Calculated properties

Within DFT (PBEsol), ordered Sn<sub>0.25</sub>Si<sub>0.5</sub>Ge<sub>0.25</sub> (Imm2) is found to have a density of states within about 0.4 eV of the Fermi level of 0.118 states/eV per atom, a highest zone-centre vibration of the computed cell of 434.8 cm⁻¹ and an energy of mixing from SnSi3 and SnGe3 in the Imm2 structure of 10.01 meV/atom.

Within TASK, ordered KLiMg<sub>0.5</sub>Zn<sub>0.5</sub>Te<sub>2</sub> (Cm) is found to have a mean electron mass of 0.30 m_e.

ordered BeZn<sub>0.5</sub>Cd<sub>0.5</sub>Se<sub>2</sub> (Pc) was studied in r2SCAN meta-GGA, where its mean distance from Zn to its 4 nearest neighbours equals 2.465 Å and its mean distance from Cd to its 4 nearest neighbours equals 2.630 Å.

Within PET-OMat-S (machine-learned potential), ordered Ge<sub>0.8</sub>Si<sub>0.2</sub> (C2/m) is found to have a volume of 23.1 Å³/atom.

Within HSE03, V2Fe (Fddd) is found to have a density of states within about 0.2 eV of the Fermi level of 0.538 states/eV per atom.

Within rVV10, WTiS<sub>2</sub>Se<sub>2</sub> (P-6m2) is found to have a lowest optical phonon at the zone centre (negative if imaginary) of 20.80 cm⁻¹.

Within DFT (PBEsol), GeN4SiZr (#74) is found to have a mean electron mass of 0.36 m_e.

K2AgSbO4 (I-4) (-1% biaxial strain in the (001) plane) was studied in r2SCAN+SOC, where its energy relative to the unstrained cell equals 0.799 meV/atom and its mean in-plane stress, positive in tension equals -0.670 GPa.

Within PBE0, LiHS (Ama2) is found to have a volume of 15.7 Å³/atom. In experiments on it, the volume is 15.90 Å³/atom (diffraction).

Within SevenNet-l3i5 (machine-learned potential), ordered MnS<sub>0.2</sub>Se<sub>0.6</sub>Te<sub>0.2</sub> (R3m) (remark: not the ground state) is found to have a shear modulus (Hill average) of 8.43 GPa, a Young's modulus (Hill average) of 23.99 GPa, an elastic constant C11 of 62.98 GPa, an elastic constant C12 of 45.04 GPa, an elastic constant C13 of 45.02 GPa and an elastic constant C33 of 77.04 GPa.

Within r2SCAN meta-GGA, YTeBr (P4/nmm) (remark: doubtful: two programs disagree under PBEsol) is found to have a lattice thermal conductivity along the c axis at 300 K of 1.400 W/(m K).

Within DFT (PBEsol), alpha-boron (P = 10 GPa) is found to have a bulk modulus of 256 GPa. In experiments on B (phase not stated) at ambient pressure, the bulk modulus is 178 GPa (measurement temperature between 1 and 300 K).